Calculated properties

PBE0 gives perovskite KZnF3 [Pm-3m] (remark: of the electrons alone, at long wavelengths) a refractive index (RI) of 1.47 and a n$_{max}$ − n$_{min}$ of 0.000. Measurements on it find a refractive index of 1.53 (at 589 nm).
rVV10 predicts that Zr$_2$InC MAX phase has an enthalpy of formation of -0.66 eV atom⁻¹.
RPBE gives α-CuN$_3$ a static k value of 3.2. As measured, CuN3 (I41/a) has a static permittivity of 9.3.
revPBE gives BaTi4O9 [Pmmn] (remark: of the electrons alone, at long wavelengths) a refractive index (RI) of 2.37 and a n$_{max}$ − n$_{min}$ of 0.0596. Experiment gives it a refractive index of 2.38 (orthorhombic, at 589 nm, least principal value).
revPBE predicts that tetragonal RbSn$_2$Br$_5$ [I4/mcm] has an enthalpy of formation of -1.03 eV atom⁻¹.
optB86b-vdW predicts that monoclinic In$_4$(P$_2$S$_6$)$_3$ [P2$_1$/c] has an enthalpy of formation of -0.40 eV atom⁻¹.
B3LYP predicts that orthorhombic Cs$_2$Hg$_3$S$_4$ [Ibam] has an enthalpy of formation of -0.62 eV atom⁻¹.
r2SCAN+D4 gives monoclinic KPb$_2$Cl$_5$ [P2$_1$/c] (remark: it relaxed far from the starting structure) a K$_0$ of 27 GPa.
PBE+D3 predicts that B2 CsBr has a clamped-ion dielectric permittivity ε(∞) of 3.05. Experimentally, it has an electronic permittivity of 2.78 (square of refractive index).
revPBE+D3 gives rhombohedral PrAlO$_3$ [R-3c] an enthalpy of formation of -3.24 eV atom⁻¹.
r2SCAN-L gives monoclinic GaCl$_3$ [C2/m] an atomic volume of 29.7 Å3/atom. Experiment gives it a volume of 29.31 Å³/atom (diffraction).
DFT (PBE) predicts that tetragonal FeSb$_2$O$_4$ [P4$_2$/mbc] has a theoretical smallest direct band-gap energy E$_g$,dir of 0.33 eV.
G0W0 and the Wannier-Mott model, for the lowest exciton, which may be dark or indirect predicts that cubic Er$_2$CdS$_4$ [Fd-3m] (on the r2SCAN structure) (remark: with the binding by the Wannier–Mott model; 4f levels left out) has a theoretical E$_g$,opt of 2.63 eV. In experiments on it, the optical gap is 1.8 eV (spinel, approximate, optical absorption).
PBE0 gives chalcostibite CuSbS$_2$ a lattice parameter a of 6.066 Å, a lattice parameter b of 3.803 Å and a unit-cell edge length c of 14.611 Å. In experiments on CuSbS2 (Pnma), a = 6.018, b = 3.796, c = 14.495 Å (diffraction, on the paper's own axes).
DFT (PBE) gives pyrochlore Y$_2$Ti$_2$O$_7$ [Fd-3m] an atomic volume of 11.9 Å3/atom. Measurements on it find a volume of 11.70 Å³/atom (293 K, diffraction).
PBE+D3 gives spinel MnFe$_2$O$_4$ [Fd-3m] (remark: D3 may have made this false) an elastic constant C$_{33}$ of 200 GPa, an elastic constant C$_{44}$ of 64.1 GPa and an elastic constant C$_{66}$ of 64.1 GPa.
HLE17 predicts that defect chalcopyrite HgIn2Te4 [I-4] (on the r2SCAN+rVV10 structure) has a theoretical bandgap energy of 0.98 eV. Experimentally, it has a band gap of 0.86 eV (defect chalcopyrite, 298 K, structure assignment uncertain).
hybrid DFT (HSE06) gives monoclinic Cs$_2$Hg$_3$I$_8$ [Cm] (remark: it relaxed far from the starting structure) a lattice parameter a of 7.609 Å, a lattice parameter b of 22.552 Å, a unit-cell edge length c of 8.258 Å and an angle β between lattice vectors a and c of 109.21 °.
r2SCAN+D4 predicts that delta-Y$_2$S$_3$ has a lattice parameter a of 10.173 Å, a lattice parameter b of 4.019 Å, a unit-cell edge length c of 17.582 Å and an angle β between lattice vectors a and c of 98.64 °.
AM05 gives gamma-TiAl [P4/mmm] an enthalpy of formation of -0.40 eV atom⁻¹. Experimentally, it has a formation enthalpy of -72.7 kJ/mol, or -0.377 eV per atom.
BLYP predicts that C40 TaSi$_2$ has an enthalpy of formation of -0.14 eV atom⁻¹. Experimentally, it has a formation enthalpy of -0.405 eV/atom (C40).
BEEF-vdW gives wakefieldite (YVO$_4$) a theoretical bandgap energy of 2.91 eV. When it is measured, the band gap is 3.5 eV (host of activated phosphor).
BLYP gives perovskite EuTiO$_3$ [Pm-3m] an elastic constant C$_{33}$ of 299 GPa, an elastic constant C$_{44}$ of 91.2 GPa and an elastic constant C$_{66}$ of 91.2 GPa. As measured, EuTiO3 (Pm-3m) has a C44 of 116.3 GPa (cubic perovskite, single crystal, 288 K, resonant ultrasound spectroscopy).
OFR2 gives tetragonal SrC$_2$ [I4/mmm] an atomic volume of 18.5 Å3/atom. In the lab, SrC2 (I4/mmm) shows a volume of 19.09 Å³/atom (diffraction).